First-principles data

Compound	Space group	Case	Method	Heat of formation [eV per atom]	experiment
NaCrSi₂O₆ pyroxene	-	-	r²SCAN+U	-2.8	-
tetragonal Cu₃AlSe₄	I4̄2m, #121	-	r2SCAN	-0.5	-
orthorhombic Cs₂Zn₃SnP₄	Ibam, #72	-	r2SCAN	-0.4	-
monoclinic Ag₄CdGe₂S₇	Cc, #9	NSP calculation	r²SCAN+rVV10	-0.4	-
Eu2PBr2	P-3m1	-	r²SCAN+rVV10	-1.9	-
trigonal Sc₁₅VC₈	P3m1, #156	-	r2SCAN	-0.5	-
PrSeBr	P21/c	-	r²SCAN+rVV10	-2.2	-
tetragonal γ-lithium aluminate	-	-	r2SCAN	-3.0	formation enthalpy = -1190 kJ/mol (298 K, Kubaschewski's thermochemical tables)
rhombohedral La₂Th₂C₃	R3̄m, #166	-	r2SCAN	-0.4	-
tetragonal Sb₃O₂S₃	I4/mmm, #139	-	r²SCAN+rVV10	-0.7	-
YCo3Ni2	P6/mmm	-	r2SCAN	-0.1	-
tetragonal YAg₁₆Ga₈Al₇Te₃₂	I4̄, #82	-	r²SCAN+rVV10	-0.4	-